formula & space group & system & method & remark & result & measured \\
\hline
hexagonal YSi$_{2}$ & - & shear strain of +3.6% between the [0001] and [1$\bar{1}$00] directions & rev-vdW-DF2 & - & lowest optical phonon at the zone centre (negative if imaginary) 125.3 cm⁻¹ & - \\
tetragonal Al$_{3}$P$_{2}$As & I$\bar{4}$m2 & - & DFT (r2SCAN) & doubtful & electron effective mass 0.33 electron masses & - \\
MgSc2Pd3 & P4/mmm & +2.4% uniaxial strain along [110] & hybrid DFT (HSE06) & - & energy relative to the unstrained cell 4.356 meV/atom; uniaxial stress, positive in tension 2.732 GPa & - \\
rhombohedral RbLi2YCl6 & R-3 & shear strain of +5.4% between the [0001] and [1-100] directions & DFT (PBEsol) & - & energy relative to the unstrained cell 1.406 meV/atom; shear stress 0.292 GPa & - \\
tetragonal Ag$_{2}$Au$_{2}$SnSb & P4mm & - & DFT (r2SCAN) & - & volume 21 Å³ per atom & - \\
rhombohedral Sr$_{2}$BiSbO$_{6}$ & R$\bar{3}$ & under 8 GPa pressure & WC & - & computed smallest direct gap 3.060 eV & - \\
cubic SrZrF$_{6}$ & Fm$\bar{3}$m & - & HLE17 & - & computed band gap 7.4 eV & - \\
orthorhombic CaLaRhCu & Amm2 & - & MACE-MPA-0 (machine-learned potential) & without LO-TO splitting & highest zone-center phonon 164 cm⁻¹ & - \\
tetragonal CuAl$_{7}$ & P4/mmm & - & PET-OMat-S (machine-learned potential) & - & volume 16 Å³ per atom & - \\
orthorhombic Ga$_{3}$AlAsSb$_{3}$ & Pmm2 & -2.4% biaxial strain parallel to (100) & SevenNet-0 (machine-learned potential) & without LO-TO splitting & highest zone-center phonon 298 cm⁻¹ & - \\
rhombohedral Hf$_{3}$ON & R3m & at the lattice parameters of Hf$_{3}$CN & hybrid DFT (HSE06) & - & density of states within about 0.2 eV of the Fermi level 0.294 states/eV per atom & - \\
tetragonal BaPtIn$_{5}$ & P4/mmm & - & DFT (r2SCAN) & - & volume 26 Å³ per atom & - \\
tetragonal Rb$_{2}$AgZrOF$_{5}$ & I4mm & - & SevenNet-l3i5 (machine-learned potential) & - & volume 19 Å³ per atom & - \\
Ag4Ge2S2Te3Se & P1 & - & HISS & - & volume 27 Å³ per atom & - \\
monoclinic Na$_{3}$Ag$_{2}$AuF$_{6}$ & C2/m & - & AM05 & - & transverse speed of sound in a polycrystal 1.334 km/s; elastic Debye temperature 179.8 K & - \\
LiZnPO4 & I-4 & - & AM05 & - & volume 12 Å³ per atom & LiZnPO4 (Cc): volume 12.02 Å³/atom (diffraction) \\
tetragonal Ti$_{8}$Ni$_{2}$AgPd & I4/mmm & - & HSE03 & - & volume 15 Å³ per atom & - \\
L10 VPt & - & +3% biaxial strain parallel to (100) & HSE12s & without LO-TO splitting & highest zone-center phonon 210 cm⁻¹ & - \\
epsilon-Hf$_{3}$N$_{2}$ & - & - & DFT (PBEsol) & - & volume 14 Å³ per atom & - \\
Cd3Hg2Se5 & I-4m2 & -1% uniaxial strain along [100] & Stillinger-Weber (force field) & - & energy relative to the unstrained cell 0.612 meV/atom; uniaxial stress, positive in tension -0.703 GPa & - \\
rhombohedral Pt$_{4}$SiP & R$\bar{3}$m & - & optB88-vdW & - & formation energy -0.4 eV per atom & - \\
cubic Cd$_{2}$Si & Fm$\bar{3}$m & - & PET-OMAD-S (machine-learned potential) & - & shear modulus (Hill average) 15.06 GPa; Young's modulus (Hill average) 41.90 GPa; elastic constant C11 83.53 GPa; elastic constant C12 54.61 GPa; elastic constant C44 15.47 GPa; Poisson's ratio (Hill average) 0.391 & - \\
tetragonal HfSnGe$_{2}$O$_{8}$ & I$\bar{4}$ & - & DFT (r2SCAN) & without LO-TO splitting & highest zone-center phonon 798 cm⁻¹ & - \\
tetragonal BeZnGe$_{2}$As$_{4}$ & I$\bar{4}$2m & - & DFT (r2SCAN) & - & volume 21 Å³ per atom & - \\